Calculated properties

CeCo3Ag2 (space group P6/mmm) / PET-OMat-S (machine-learned potential) / bulk modulus: 109 GPa
trigonal ScGe2SbTe5 (space group P3m1), (0001) plane strained biaxially by +2%, remaining dimensions unchanged / rev-vdW-DF2 / energy relative to the unstrained structure: 7.230 meV/atom / average in-plane stress (σ_xx + σ_yy)/2 (tensile > 0): 1.875 GPa
SrTaP2I (space group Ima2) / DFT-PBE (remark: doubtful: it includes the strain energy of another functional's geometry) / ΔH_f: -0.73 eV atom⁻¹
cubic SrTiO3 (space group Pm-3m) / DFT-PBEsol / CBM effective mass: 0.54 m_0 [lab value: electron mass 1.8 mₑ (roughly, a density-of-states mass, at light doping, below 9 K, from the electronic specific heat, on Nb-doped single crystals)]